Calculated properties

| Compound | Symmetry | System | experimental value | Method | Result |
|---|---|---|---|---|---|
| GaAlGeSiAs2 | P3m1 | - | - | r²SCAN | K0 76 GPa |
| POF3 | P-3m1, trigonal | - | - | r2SCAN+rVV10 | enthalpy of formation -2.67 eV per atom |
| La4O3N | Pm-3m, cubic | - | - | r²SCAN | cell volume per atom 17.4 Å³/atom |
| Mg2HfB6 | P6/mmm | - | - | r²SCAN | resistivity ρ at 300 K 10.6 micro-ohm cm |
| LaGdCuTiO6 | P1 | - | - | r2SCAN+U | frequency of the lowest Γ-point optical mode 70 cm^-1 |
| (110) Sc3ZnC surface | Pm-3m, cubic | - | - | r²SCAN | work function Φ 2.68 eV |
| AgGeO(AsO4) | Pna2_1, orthorhombic | - | - | r2SCAN+rVV10 | cell volume per atom 12.5 Å³/atom |
| RuSiSe | Pmn2_1, orthorhombic | - | - | r²SCAN | calculated band gap 0.72 eV |
| rutile GeO2 | P42/mnm | - | bulk modulus = 247 GPa (powder, diamond-anvil X-ray diffraction) | r²SCAN | K0 252 GPa |
| V2RuSi | Pma2, orthorhombic | - | - | r²SCAN | calculated band gap 0.00 eV |
| Ag2MgSiTe4 | Pc, monoclinic | - | - | r²SCAN | net spin moment 0.00 μB per atom |
| Co5Pt | R-3m, rhombohedral | - | - | r²SCAN | shear modulus 82 GPa; modulus of elasticity 218 GPa |
| Mo3Sb4AsTe2 | I4/mmm, tetragonal | - | - | DD-r2SCANH with spin-orbit coupling | offset of the lowest direct gap above the band gap computed with DD-r²SCANH 0.13 eV |
| Sr3Nb3Mo4Se14F3 | P-6, hexagonal | - | - | HSE06 | calculated band gap 1.47 eV |
| half-Heusler ZrRuTe | - | temperature: 300 | - | r²SCAN | κL along c at 300 K (r2SCAN-BTE) 18.62 W m-1 K-1 |
| AlGe8Sb | Pmn21 | (010) surface | - | r2SCAN+rVV10 | surface formation energy 0.72 J/m² |